Calculated properties

The (100) face of ε-Au3In (9.4 Å thick) was studied in PBEsol, where its surface energy equals 0.9 J/m².
TiNbSi4 (titanium niobium silicide) (space group F222) was studied in MACE-MPA-0 (machine-learned potential), where its bulk modulus equals 183 GPa.
Neutral antisite C on the Zr sublattice in ZrSiC2 (space group R3m) (28-atom supercell, +3.6% in-plane biaxial strain, (0001)-oriented in the ordered crystal's frame, pure-element reservoirs) was studied in PBEsol, where its formation energy equals 4.5 eV.
Within LDA, the (100) face of ordered HgSe0.8Te0.2 (space group I-4m2) (6.6 Å thick) is found to have an electron affinity of 4.7 eV.
Within PBEsol, the (11-20) face of Nb2SC MAX phase (4.9 Å thick) is found to have a mean distance to the nearest neighbour of 2.221 Å, a distance between the film's outermost nuclei of 3.801 Å and a shortest distance between two atoms of 2.111 Å.
A sheet of 3R-MoSe2 (space group R3m) (2 layers) was studied in PBE+D3(BJ) (remark: doubtful), where its electron affinity equals 4.0 eV.
As measured, BaSnO3 (Pm-3m) has a longitudinal speed of sound of 6.373 km/s (polycrystal, 95% dense, ultrasonic pulse-echo), a transverse speed of sound of 3814 m/s, or 3.814 km/s (ceramic, 95% dense, ultrasonic pulse-echo) and a Debye temperature of 497 K (cubic, single crystal, calorimetric). perovskite BaSnO3 was studied in rigid-ion Morse (force field), where its longitudinal speed of sound in a polycrystal equals 6.207 km/s, its transverse speed of sound in a polycrystal equals 3.581 km/s and its elastic Debye temperature equals 490.7 K.
The neutral N vacancy in Hf2TiCN2 (space group P-3m1) (vs. pure elements, 24 atoms/cell) was studied in PBEsol, where its formation energy equals 3.2 eV.